crystal & symmetry & case & theory & remark & highest phonon wavenumber at q = 0 (without LO–TO splitting) [cm-1] & observed \\
\hline
Ba3SrSn2O8 & Amm2 & - & rigid-ion Morse (force field) & without LO-TO splitting & 818 & - \\
C₃Si₃Sn₂ & P3m1 & - & PET-OMAD-S (machine-learned potential) & without LO-TO splitting & 1025 & - \\
C11b CuHf₂ & - & -1.6% isotropic strain within the (001) plane & SevenNet-l3i5 (machine-learned potential) & without LO-TO splitting & 158 & - \\
cinnabar HgTe & P3₁21 & pressure: 3 GPa & PW91 & without LO-TO splitting & 158 & HgTe (zinc blende, F-43m): highest zone-centre phonon 116 cm⁻¹ (film, 1.5 K, resonant Raman scattering) \\